Calculations on Ag₂Tl₂S₃Se [C2, no. 5] with PBEsol yield an E_form of -0.16 eV atom⁻¹.
With r²SCAN, we obtain for In2Ga2AlSb5 [R3m] an E_form of -0.22 eV atom⁻¹.
With SOGGA, we obtain for KAgZn3S2O2 [Cm] (remark: doubtful: it includes the strain energy of another functional's geometry) an E_form of -0.83 eV atom⁻¹.
Calculations on Be₂Sn₂P₃Sb [C2, no. 5] with HSE06 yield an E_form of -0.19 eV atom⁻¹.
Experiment gives La2Zr2O7 (Fd-3m) a formation enthalpy of -4102 kJ/mol (powder, 298 K, high-temperature oxide melt drop solution calorimetry). With r²SCAN, we obtain for La2Zr2O7 [C2/m] an E_form of -3.71 eV atom⁻¹.
Calculations on LaO₂ [I4/mmm, no. 139] with MACE-MPA-0 (machine-learned potential) yield an E_form of -2.63 eV atom⁻¹.
With RPA@r2SCAN, we obtain for Zr2MoAu [Fm-3m] an E_form of -0.24 eV atom⁻¹.
With MACE-MPA-0 (machine-learned potential), we obtain for CaPtGa₆ [P4/mmm, no. 123] an E_form of -0.47 eV atom⁻¹.